According to DFT (r2SCAN), Ti2SbO2 in #139 has a ΔH_f of -2.1 eV per atom.
According to DFT (r2SCAN), HfFe4P2 in #136 has a ΔH_f of -0.6 eV per atom.
At the r²SCAN+rVV10 level, MgSc4S7 in #8 shows a ΔH_f of -2.1 eV per atom.
At the r²SCAN+rVV10 level, As4S4 in C2/c shows a ΔH_f of -0.2 eV per atom. In experiments on it, the formation enthalpy is -33.6 kJ/mol for AsS, or -0.174 eV per atom (at 298 K, by fluorine bomb calorimetry).
According to DFT (r2SCAN), CaTi3Bi4 in #69 has a ΔH_f of -0.5 eV per atom.
At the hybrid DFT (HSE06) level, NdZnAsO in #129 shows a ΔH_f of -1.9 eV per atom.
At the r²SCAN+rVV10 level, V in Pm-3n shows a ΔH_f of 0.0 eV per atom.
According to PBE0, dysprosium niobate in #88 has a ΔH_f of -3.3 eV per atom.